Simulation summary

1. Ge2Si3C2 [R3m, #160], at 1.5 GPa: PET-OMat-S (machine-learned potential) volume 15.0 Å³/atom
2. Ag2InAsS4 [Fmm2]: PET-MAD-S 1.6 (machine-learned potential) volume 23.6 Å³/atom
3. strontium tantalum antimonide (SrTaSb2) [R-3m, #166]: MACE-MPA-0 (machine-learned potential) volume 28.1 Å³/atom
4. C16H8N2 [P-1], at 0.5 GPa: HSE06+D3 volume 10.1 Å³/atom; vs observed: C16H8N2 (P-1) at ambient pressure: volume = 10.40 Å³/atom (293 K, diffraction)
5. yttrium hafnium nitride (YHf3N4) [P63/mmc, #194]: optB88-vdW volume 12.4 Å³/atom
6. Hg5ZnSe5Te [P3, #143], +2% biaxial strain in the (0001) plane: r2SCAN volume 30.0 Å³/atom
7. PbSn2Mg2Te5 [I4mm]: PBEsol volume 29.8 Å³/atom
8. Pt2Al3 [P-3m1], +2.4% uniaxial strain along [0001]: rMS-RPBEl volume 16.2 Å³/atom
9. Mg3BeN2O [P4/mmm, #123]: rVV10 volume 10.5 Å³/atom
10. U2N2Te [P-3m1, #164]: MACE-MPA-0 (machine-learned potential) volume 19.1 Å³/atom; vs observed: U2N2Te (I4/mmm): volume = 19.80 Å³/atom (diffraction)
11. C5H3ClN2O2 [P1], at 4 GPa: r²SCAN+D3(BJ)-ATM+SOC volume 9.6 Å³/atom; vs observed: C5H3ClN2O2 (P1) at ambient pressure: volume = 11.50 Å³/atom (100 K, diffraction)
12. indium gallium aluminum antimonide (In5GaAl2Sb8) [Cm, #8]: PBEsol volume 25.2 Å³/atom
13. Co2Cu3Al4 intermetallic [Pmmm, #47]: EAM (force field) volume 16.1 Å³/atom
14. W2RuCo3 intermetallic [R-3m, #166]: r2SCAN volume 12.9 Å³/atom
15. Ti2TaCu6 intermetallic [P6/mmm, #191], at 4.5 GPa: r2SCAN volume 12.9 Å³/atom
16. Ti3Ni4 intermetallic [I4/mmm, #139]: r2SCAN volume 12.9 Å³/atom; vs observed: Ti3Ni4 (R-3): volume = 13.03 Å³/atom (293 K, diffraction)